| compound | space group | case | method | remark | result | experiment |
|---|---|---|---|---|---|---|
| AuCuSn | I4/mmm | +1% biaxial strain in the (001) plane | DFT-r2SCAN | - | DOS within ~0.2 eV of EF 0.287 states/eV per atom; E_strain 0.940 meV atom⁻¹; average in-plane stress (σxx + σyy)/2 (tensile > 0) 0.864 GPa | - |
| thortveitite-type Ge₂In₂O₇ | - | +3% shear strain between [001] and [010] | r2SCAN-L | - | average electron effective mass 0.25 m_0 | - |
| B₂CuGeO₆ | R3̄ | - | DFT-r2SCAN | - | theoretical band gap 0.00 eV | - |
| AlCo₃NiTa | R3m | - | PBEsol+DMFT | - | largest lasting magnetic moment of any d shell in the paramagnetic regime 0.276 μB; largest equal-time local magnetic moment of any d shell 1.459 μB; quasiparticle mass renormalisation 1.445 | - |
| In2GaAlSb4 | P3m1 | - | r2SCAN+D3(BJ) | - | elastic stiffness constant C44 21.24 GPa; νH 0.275; HV (empirical estimate) 3.958 GPa; vL (polycrystal) 3.982 km/s; transverse elastic wave velocity in the polycrystal 2.218 km/s; θD from the mean sound velocity 232.4 K | - |
| CGe | P3m1 | at 20 GPa | GFN1-xTB (tight binding) | - | theoretical direct band gap 4.304 eV | - |
| BMg₂N₃Zn | I4/mmm | - | DFT-PBEsol | - | bulk elastic modulus 129 GPa | - |
| Mo₂V | P2₁/m | - | SCAN | - | theoretical band gap 0.00 eV | - |
| In5AlP6 | Pm | +2.25% biaxial strain in the (010) plane | GLLB-SC | - | theoretical band gap 1.40 eV | - |
| Si₅Sn | C222 | on the lattice of GeSi5 | DFT-HSE06 | - | theoretical band gap 0.73 eV | - |
| CTe₂ | Cmce | at 4 GPa | r2SCAN+rVV10 | - | volume 25.4 A^3/atom | - |
| CsI₃Pb | Cmcm | - | MS2 | - | volume 46.4 A^3/atom | CsI3Pb (Pnma): volume = 44.51 Å³/atom (295 K, diffraction) |
| Br₂ISn | C2/m | - | rev-vdW-DF2 | - | orientationally averaged effective hole mass (harmonic average) 2.442 m_0 | - |
| CoFeNi₈ | Cmmm | on the lattice of Rh8FeCo | DFT-r2SCAN | - | DOS within ~0.2 eV of EF 1.107 states/eV per atom; near-EF spin polarization -68.92 %; maximum local spin moment 3.311 μB | - |
| Ga6As5Sb | Pm | - | DFT-r2SCAN | - | crystallographic density Dx 5.329 g/cm^3; mean distance to the closest neighbouring atom 2.465 Å; unit-cell parameter a 7.041 Å; cell parameter along the b axis 4.066 Å; cell length c 9.956 Å; conventional unit-cell parameter β 90.04 deg | - |
| SiSn | P-4m2 | - | DFT-HSE06 | doubtful | theoretical direct band gap 0.224 eV | - |
| HfSSi | P4/nmm | - | PET-MAD-S 1.6 (machine-learned potential) | - | elastic stiffness constant C44 93.27 GPa; νH 0.228; vL (polycrystal) 5.662 km/s; transverse elastic wave velocity in the polycrystal 3.361 km/s; θD from the mean sound velocity 434.7 K | - |
| BiFeO₄ | I4₁md | - | DFT-r2SCAN | doubtful: a missing or small moment may come from starting with too little spin, or none | maximum local spin moment 3.003 μB | - |
| K2TiWN4 | I-4 | - | DFT-PBEsol | - | elastic stiffness constant C13 42.75 GPa; elastic stiffness constant C33 76.37 GPa; elastic stiffness constant C44 25.35 GPa; νH 0.296; vL (polycrystal) 4.647 km/s; transverse elastic wave velocity in the polycrystal 2.503 km/s | - |
| As₂CrSe₆ | R3 | +2.4% biaxial strain in the (0001) plane | HSEsol | - | maximum local spin moment 2.998 μB | - |
| HfSb | R3m | - | DFT-r2SCAN | - | crystallographic density Dx 10.29 g/cm^3; mean distance to the closest neighbouring atom 2.872 Å; unit-cell parameter a 3.992 Å; cell length c 21.07 Å; minimum distance from Hf to any other atom 2.845 Å | - |
| As₃Li₄PSr₄ | Pm | at 2 GPa | DFT-r2SCAN | - | volume 21.8 A^3/atom | - |
| AlAu₈ | C2/m | - | DFT-r2SCAN | doubtful | DOS within ~0.2 eV of EF 0.297 states/eV per atom | - |
| Cd3SbCl3 | Pm | - | MS-PBEl | - | E_form -0.66 eV per atom | - |
| Cs2TlCl5 | I4mm | -1.5% uniaxial strain along [110] | LAK | - | volume 36.1 A^3/atom | unstrained Cs2TlCl5 (Pnma): volume = 32.49 Å³/atom (diffraction) |
| Hf6SnBi2 | P-62m | - | PET-OMat-S (machine-learned potential) | without LO-TO splitting | highest Γ-point phonon frequency 231 cm⁻¹ | - |
| CO₂ | Pnma | at 2 GPa | DFT (LDA) | - | volume 11.3 A^3/atom | CO2 (Pa-3) at ambient pressure: volume = 14.82 Å³/atom (150 K, diffraction) |
| Zr4MoN4 | I4/m | - | DFT-r2SCAN | - | DOS within ~0.2 eV of EF 0.204 states/eV per atom | - |
| Fe₄NiPt₄ | I4/mmm | - | HSE12s | - | DOS within ~0.2 eV of EF 0.389 states/eV per atom; near-EF spin polarization -57.06 %; maximum local spin moment 3.610 μB | - |
| beta2-F₆Na₂U | - | - | DFT-HSE06 | - | theoretical band gap 3.45 eV | - |
| SbGa3Se4Te2 | Cm | - | GW (G₀W₀@PBEsol) | - | theoretical direct band gap 1.847 eV | - |
| Fr₈SnTe₈Zr | Amm2 | - | r2SCAN50 | - | theoretical direct band gap 4.370 eV | - |